GaS [R-3m], 2D slab, 2 layers
functional: HSE06@PBE
computed VBM–CBM gap: 2.92 eV
experiment: GaS (3-layer polytype, R-3m): band gap = 2.55 eV (film, room-temperature photoluminescence)